First-principles data

* Mg₇Hg₇ZnTcSe₈S₈ (Pm): r2SCAN+rVV10 net magnetic moment 0.00 μB per atom
* Si₉O₂N₆(103) surface (P2₁): r²SCAN surface energy 1.87 J/m²
* Bi3SbS6 (Pmc21): r2SCAN+rVV10 net magnetic moment 0.00 μB per atom
* NaY2Al7C7 (P-3m1): r²SCAN bulk modulus 130 GPa
* ZnGeTe₂ (P3m1): DD-RSH-CAM with spin-orbit coupling calculated band gap 1.26 eV
* K₃Ca₁₂Bi₄Se₃Br₉ (Pm3̄n): HSE calculated least direct gap 2.32 eV
* LaNdGa₂O₆ (P2₁/m): r²SCAN (remark: 4f moments left out) net magnetic moment 0.00 μB per atom
* Zn₄PS₂Cl (I4̄): HSE volume 21.1 Å³ per atom
* Sr₃BeO₄ (Pnma): HSE calculated least direct gap 5.00 eV, calculated band gap with spin-orbit coupling 4.99 eV
* LiCuO₂ (P4̄m2): r2SCAN+U shear modulus 45 GPa, Young's modulus 112 GPa
* Mg₄Rh₇As₆ (Im3̄m): revTPSS volume 15.4 Å³ per atom [measured: volume = 15.43 Å³/atom (diffraction)]
* KAu₄In₂ (I4/mmm): r²SCAN bulk modulus 71 GPa
* Ba₃PtZrSe₂S₄ (Cc): r²SCAN density 5.32 g/cm³, energy above competing phases 64 meV/atom, cohesive energy 5.01 eV/atom
* Be₁₁PdSe₁₂ (P321): r²SCAN density 4.42 g/cm³, energy above competing phases 413 meV/atom, cohesive energy 3.66 eV/atom
* BaLaCu₄(101̄2) surface (P6/mmm): r²SCAN work function 2.82 eV
* Nb₃SiC (Cmcm): r²SCAN calculated band gap 0.00 eV